1. In2CS (P3m1): GGA-PBE formation energy 0.2 eV atom⁻¹
2. FeSb (P63/mmc): GGA-PBEsol magnetic moment per atom 0.6 μ_B/atom
3. K4Ag2SbAs (Amm2): SevenNet-l3i5 (machine-learned potential) polycrystalline transverse sound velocity 1.451 km/s, Debye temperature from elastic constants 150.2 K
4. Cd3S2Se (C2): GGA-PBE a-axis lattice constant 7.252 Å, cell parameter along the b axis 4.108 Å, length of lattice vector c 9.711 Å
5. Li2TaNbO6 (R-3), (11-20) surface, 7.7 Å film: GGA-PBEsol mean NN distance 1.921 Å, distance between the top and bottom atomic planes of the slab 7.327 Å, closest atom–atom distance 1.771 Å
6. ordered Si0.5Sn0.5 (P3m1), bismuth atom occupying a tin lattice site (Bi_Sn) (next to 4 Sn), 1 out of 12: MACE-MPA-0 (machine-learned potential) substitution energy E_sub 0.5 eV
7. LiOs2CuO6 (R32): GGA-PBE mean density of states in a window of roughly ±0.4 eV centred on EF 0.643 states/eV per atom
8. cubic BAs (F-43m), (110)-oriented surface, film 10.1 angstroms in thickness: GGA-PBEsol specific surface energy 1.7 J m⁻²
9. Cu2TlTe2 (I4/mmm): r²SCAN a-axis lattice constant 4.018 Å, length of lattice vector c 15.49 Å; vs measured: c = 15.21 Å (single crystal, single-crystal X-ray diffraction)
10. VMoN2 (P-3m1), neutral V-on-Mo antisite, 36-atom cell: r²SCAN mean density of states in a window of roughly ±0.4 eV centred on EF 0.453 states/eV per atom
11. alpha-cristobalite SiO2 (P41212): revPBE direction-averaged hole mass mh (harmonic mean) 1.855 m_e
12. ordered PtGe0.5Si0.5 (P21/m), (010)-oriented surface, film 7.4 angstroms in thickness: GGA-PBE work function φ 4.7 eV
13. ZrTiO4 (P2/c): PBE0 computed VBM–CBM gap 5.0 eV; vs measured: ZrTiO4 (alloy, Pbcn): band gap 3.65 eV (diffuse reflectance at room temperature)
14. TlBiSe2 (R-3m), neutral antisite bismuth on the thallium sublattice (Bi_Tl), periodic cell with 28 atoms: GGA-PBE average outward displacement of the defect's nearest neighbors -0.195 Å, maximum displacement of a host atom from its unrelaxed position 0.203 Å
15. La2Sc8AlInN12 (C2/m): r²SCAN electron band mass 0.41 m_e
16. YB2C2 (P4/mbm), strontium atom occupying an yttrium lattice site (Sr_Y), 1 out of 8: GGA-PBE mean density of states in a window of roughly ±0.4 eV centred on EF 0.158 states/eV per atom
17. ScIn3O6 (R3): SevenNet-0 (machine-learned potential) Hill shear modulus 56.43 GPa, E_VRH 151.0 GPa, C11 253.6 GPa, C12 139.4 GPa, C13 109.6 GPa, C33 197.1 GPa
18. ZnGeN2 (R3m), neutral germanium vacancy (V_Ge), -0.8% biaxial epitaxial strain on (0001) (ordered-phase indexing), 28-atom simulation cell: GGA-PBEsol average outward displacement of the defect's nearest neighbors 0.260 Å, maximum displacement of a host atom from its unrelaxed position 0.404 Å
19. ordered GaAs0.75P0.25 (P-43m): PET-OMAD-S (machine-learned potential) atomic volume 22 Å^3/atom
20. YPtBi (R3m), neutral Pt-on-Y antisite, under -1.5% of biaxial strain in the (111) plane, 24-atom cell: GGA-PBEsol computed electronic gap between occupied and empty levels 0.000 eV
21. Cu (Fm-3m), neutral single vacancy (V_Cu), 27-atom supercell, referenced to the pure elements: GGA-PBE (remark: doubtful: it includes the strain energy of another functional's geometry) ΔEf 1.0 eV; vs measured: Cu (Fm-3m): vacancy formation energy 1.17 eV (formation entropy assumed 1.5k, dilatometry and X-ray diffraction)
22. ordered Mg0.2Cd0.8S0.2Te0.8 (Cm): r²SCAN formation energy -0.7 eV atom⁻¹
23. Mg3RuC4 (Immm), (100)-oriented surface, film 6.8 angstroms in thickness: GGA-PBEsol mean density of states in a window of roughly ±0.2 eV centred on EF 0.400 states/eV per atom
24. ordered Hf0.5Zr0.5O2 (Cmmm), (100)-oriented surface, film 6.8 angstroms in thickness: GGA-PBEsol mean NN distance 1.989 Å, distance between the top and bottom atomic planes of the slab 6.340 Å, closest atom–atom distance 1.913 Å
25. ThTe3 (P21/m), sheet, 1 layer: r2SCAN+D3(BJ) cleavage energy 0.3 J m⁻²
26. SrCdSbF (P4/nmm), (100) surface, 8.9 Å film: HSE06@PBE ionization potential 3.3 eV
27. Na2PtC2 (P-3m1), (11-20) surface, 4.5 Å film: SCAN ionization potential 3.0 eV
28. VW2Si6 (Immm), (110)-oriented surface, film 8.8 angstroms in thickness: WC mean density of states in a window of roughly ±0.2 eV centred on EF 0.554 states/eV per atom
29. TiSnO4 (I-4m2), (100) surface, 7.6 Å film: HSE03 ionization potential 8.0 eV
30. ordered Sn0.75Ge0.25Se (Pm-3m): HSE computed VBM–CBM gap 0.0 eV
31. C14 SrMg2 (P63/mmc), zirconium atom occupying a strontium lattice site (Zr_Sr), Zr doping level: 8.33%: DFT-LDA mean density of states in a window of roughly ±0.4 eV centred on EF 0.774 states/eV per atom
32. beta-GaS: PET-OMAD-S+D3(BJ) (machine-learned potential) atomic volume 20 Å^3/atom; vs measured: volume 21.57 Å³/atom (diffraction)